DFT results

compound; symmetry; case; method; remark; result; observed
Cu1 Ni1 O2; C2/m, monoclinic; -1% biaxial strain in the (001) plane; N12; -; total magnetic moment per atom 0.2 μ_B/atom; -
2H-WS2; P63/mmc; +2.25% uniaxial strain along [11-20]; PET-OMat-S+D3(BJ) (machine-learned potential); -; mean atomic volume 18 Å3/atom; unstrained WS2 (P63/mmc): volume = 17.68 Å³/atom (diffraction)
C5 Pb1 Si4; I-4, tetragonal; -; HSEsol; -; computed E_g 2.7 eV; -
Pt1 S3 Se3 Sn2; P3m1, trigonal; +2.4% uniaxial strain along [0001], other dimensions held; rVV10; doubtful: the gap is so narrow that the bands may be crossed or inverted; computed E_g 0.0 eV; -
orthorhombic NiGe; Pnma, orthorhombic; -1% biaxial strain in the (001) plane; MACE-MPA-0 (machine-learned potential); -; "energy relative to the unstrained structure 1.547 meV atom⁻¹; average of the two in-plane principal stresses (tension taken as positive) -1.825 GPa"; -
Al4 Ni1 Y3; Im-3m, cubic; -; WC; -; electronic DOS in a window of about ±0.4 eV centered on the Fermi energy 0.800 states/eV per atom; -
Ti3C2; R-3m; -; rev-vdW-DF2; -; computed E_g 0.0 eV; -
Mg2 O3 Sr1; Immm, orthorhombic; -; PET-OMAD-S (machine-learned potential); without LO-TO splitting; highest phonon wavenumber at q = 0 (without LO–TO splitting) 561 cm⁻¹; -
Cs5HBrF3; Cm; -; r2SCAN meta-GGA; -; "maximum phonon frequency at Γ (simulation cell) 611.8 cm⁻¹; alloy formation enthalpy from the C2/m parent compounds Cs5HF4 and Cs5HBr4 33.52 meV atom⁻¹"; -
Ni2AuAg; Fm-3m; -; HSE06 hybrid DFT; doubtful: the run may have ended in a false, metastable or unconverged electronic or spin state; bulk elastic modulus 188 GPa; -
As3 Ga2 In2 N1; R3m, rhombohedral; -; DFT (PBEsol); doubtful: the cell is unstable against strain in DFT; "C11 31.80 GPa; C12 110.4 GPa; C13 44.20 GPa; C33 140.8 GPa; C44 25.92 GPa"; -
Ca2 O3 V1; Immm, orthorhombic; +0.8% uniaxial strain along [010]; r2SCAN+D3(BJ); -; total magnetic moment per atom 0.0 μ_B/atom; -